Calculated properties

Cd3Zn2SeSTe3 (Cm) / HSE06 hybrid DFT / calculated minimum direct band gap: 1.426 eV
BaRaPdO3 (C2/c, No. 15) / DFT-LDA / mean density of states in a window of roughly ±0.4 eV centred on EF: 0.263 states/eV per atom
SnTaF6 (Fm-3m, No. 225), lattice fixed to that of FeTaF6 / DFT (PBEsol) / mean density of states in a window of roughly ±0.2 eV centred on EF: 1.463 states/eV per atom
rock-salt LiCl (Fm-3m) / DFT-LDA / bulk modulus K: 41 GPa [observed: bulk modulus = 29.7 GPa (ultrasonic)]
Zr2TaNbO8F2 (P2, No. 3) / HSE06 hybrid DFT / calculated band gap: 4.83 eV
CaCuP (P6_3/mmc, No. 194) / r2SCAN meta-GGA / ρ: 4.054 g cm⁻³ / mean distance to the closest neighbouring atom: 2.560 Å / a-axis lattice constant: 4.014 Å / unit cell dimension c: 7.901 Å / mean bond length between the Cu site and its 3 nearest neighbours: 2.318 Å [observed: a = 4.06, c = 7.811 Å (powder XRD)]
Zn6SeTe5 (Pmm2, No. 25) / r²SCAN+rVV10 / calculated minimum direct band gap: 1.588 eV
VMnAl2 (F-43m, No. 216) / HISS / calculated minimum direct band gap: 0.630 eV
Al2O3 (R3m, No. 160), (10-10) in-plane biaxial strain of +2.4% / HSE06+BSE / real part of the complex refractive index at 589 nm with excitonic effects: 1.847 [observed: unstrained Al2O3 (phase not stated): refractive index = 1.76 (at 760 nm)]
TaMo2SiC4 (P3m1) / optB86b-vdW / formation energy: 0.11 eV atom⁻¹
TiSiO4 (F-43m) / DFT-LDA / formation energy: -3.10 eV atom⁻¹
NiCo2Si2 (P3m1, No. 156), lattice fixed to that of NiCo2Ge2 / DFT (PBEsol) / phonon resistivity ρph perpendicular to c at T = 300 K: 18.06 μΩ·cm / phonon contribution to the c-axis resistivity at 300 K: 34.34 μΩ·cm / e-ph coupling constant: 0.312 / electron mean free path at 300 K: 5.613 nm